Computed values

[MACE-MPA-0+D3(BJ) (machine-learned potential)] monoclinic ordered In0.5Al0.5N (No. 8), -3% [100] uniaxial strain: atomic volume = 13 Å^3/atom
[PET-OMAD-S (machine-learned potential)] orthorhombic ordered Hf0.5Ti0.5Ge (No. 38), +3% (001) biaxial strain: atomic volume = 17 Å^3/atom
[DFT (LDA)] tetragonal MgGeP2 (No. 122): atomic volume = 21 Å^3/atom
[PBE+D3(BJ)] monoclinic WSSe (No. 8), -1.5% [010] uniaxial strain: atomic volume = 19 Å^3/atom
[DFT (PBE)] orthorhombic K2AuAs (No. 63), +2% (001) biaxial strain: atomic volume = 31 Å^3/atom
[MACE-MPA-0 (machine-learned potential)] cubic ordered Si0.5Ge0.5 (No. 225): atomic volume = 18 Å^3/atom
[revPBE+D3(BJ)] CdHgSSe (R3m), -1.5% uniaxial strain along [0001]: atomic volume = 27 Å^3/atom
[DFT (r2SCAN)] cubic PbHfO3 (Pm-3m): atomic volume = 14 Å^3/atom [experiment: PbHfO3 (Pbam): volume 14.10 Å³/atom (100 K, diffraction)]
[PBE+U] tetragonal AuNiVF6 (No. 102): atomic volume = 14 Å^3/atom
[DFT (LDA)] HgBa2CuO4 (P4/mmm): atomic volume = 17 Å^3/atom
[PBE+SOC] WP (P-6m2): atomic volume = 15 Å^3/atom [experiment: WP (Pnma): volume 14.39 Å³/atom (diffraction)]
[PBE+D3(BJ)] trigonal TiSn2S4Se2 (No. 164), -1.6% (0001) biaxial strain: atomic volume = 22 Å^3/atom